DFT results

Task: estimate the DFT-PBEsol result for TiSi2O6 (C2) (-0.5% equibiaxial strain in (100)).
Answer: static permittivity 5.6

As measured, GeO2 (P42/mnm) has a static permittivity of 14.5 (single crystal, in the basal plane, infrared reflectance).
Task: estimate the PBE+D3(BJ)-ATM result for rutile GeO2 (P4_2/mnm).
Answer: static permittivity 14.7

In experiments on unstrained ZnS (phase not stated), the static permittivity is 8.6.
Task: estimate the DFT-PBE result for wurtzite ZnS (P6_3mc) (-1% equibiaxial strain in (0001)).
Answer: static permittivity 9.0

Measurements on BN (phase not stated) find a static permittivity of 7.1 (298 K, from infrared measurement).
Q: What does PBE+D3(BJ) give for w-BN (P6_3mc)?
A: The static permittivity is 6.8.

Q: What does DFT (LDA) give for ZrGeO4 (I-4m2) (+1.5% equibiaxial strain in (110))?
A: The static permittivity is 12.2.

When Si3N4 (phase not stated) is measured, the static permittivity is 7 (298 K).
Task: estimate the DFT-PBEsol result for willemite-II Si3N4 (I-43d).
Answer: static permittivity 9.5

Q: What does DFT-r2SCAN give for GaAl2N3 (P6_3mc)?
A: The static permittivity is 8.7.

Task: estimate the DFT-PBEsol result for Mg3P2 (P-3m1) (+0.5% equibiaxial strain in (0001)).
Answer: static permittivity 21.5

Experiment gives unstrained LiF (Fm-3m) a static permittivity of 8.9.
Task: estimate the DFT-PBEsol result for wurtzite LiF (P63mc) (-1% biaxial strain in the (0001) plane).
Answer: static permittivity 4.3

As measured, CuInS2 (I-42d) has a static permittivity of 10.2 (4.2 K, exciton series in photoluminescence).
Task: estimate the DFT-PBEsol result for CuInS2 (P6_3/mmc) (remark: doubtful).
Answer: static permittivity 11.3

Experiment gives ZnO (P63mc) a static permittivity of 8.33.
Q: What does DFT-PBE give for body-centered tetragonal ZnO (remark: doubtful)?
A: The static permittivity is 10.5.

In the lab, SbBr3 (phase not stated) shows a static permittivity of 5.1 (at 375 MHz).
Task: estimate the PBE+D3(BJ) result for SbBr3 (C2/m).
Answer: static permittivity 16.5